Formula, Space group, Case, Method, Remark, Magnetization M [μB/atom], measured
Cu2CoHfSe4, No. 121, -, HSE06 hybrid DFT, -, 0.00, -
Co4CuAgAl2, No. 65, "biaxial ε∥ = +3%, (001) plane", HISS, "doubtful: the run may have ended in a false, metastable or unconverged electronic or spin state", 0.87, -
MnAl, Pm-3m, +1.6% biaxial strain in the (110) plane, r2SCAN+SOC, -, 1.67, -
FeGa2Te4, No. 111, -, HISS, not the ground state, 0.57, -
MnCu4In, No. 216, -, PBEsol+SOC, -, 0.67, -
Ti2VIr2CuGa2, No. 115, -, HISS, -, 0.26, -
Fe6ZnGe, No. 123, "biaxial ε∥ = +0.8%, (001) plane", PBEsol+SOC, -, 1.75, -
Ba2SrMn2O8, No. 166, "biaxial ε∥ = -0.75%, (0001) plane", DFT (PBEsol), -, 0.31, -
CsCl-type FeV, -, "biaxial ε∥ = -3%, (001) plane", HLE17, doubtful, 0.02, unstrained FeV (Pm-3m): saturation moment per atom 0.41 μB (saturation magnetisation)
Fe9Al2Zn, P-3m1, -, r2SCAN meta-GGA, -, 1.85, -
FeB2, No. 191, -, optB88-vdW, -, 0.26, -
CrFe2ZnN, No. 123, -, r2SCAN+SOC, -, 1.17, -